DFT results

We ran HSE06 on Al5InP2As4 (P3m1) (uniaxial strain ε = -1% along [1-100]) and found that its calculated bandgap is 1.3 eV.
When CdHg5Te6 (P3m1) is calculated with LDA, the calculated bandgap is 0.0 eV.
When KCdCrBr6 (P312) (+1% biaxial strain in the (0001) plane) is calculated with HLE17, the calculated bandgap is 1.6 eV.
We ran rVV10 on GeBi2Te4 (R-3m) and found that its calculated bandgap is 0.5 eV. Measurements on GeBi2Te4 (R-3m) find a band gap of 0.18 eV.
We ran HSE06 on Hf2Ni3CuAl2 (P3m1) and found that its calculated bandgap is 0.0 eV.
When Ir3Pt4 (Imm2) is calculated with HSE06, the calculated bandgap is 0.0 eV.
We ran vdW-DF3-opt1 on ScBiO4 (Cmmm) (+0.5% isotropic strain within the (010) plane) (remark: doubtful: the gap is so narrow that the bands may be crossed or inverted) and found that its calculated bandgap is 0.0 eV.
When beta-tin monosulfide (Cmcm) (+3% biaxial strain in (001), no Poisson relaxation) is calculated with HSE12s, the calculated bandgap is 0.9 eV. Experiment gives unstrained SnS (orthorhombic (GeS-type, Pnma)) a band gap of 1.09 eV (single crystal, 300 K, optical absorption).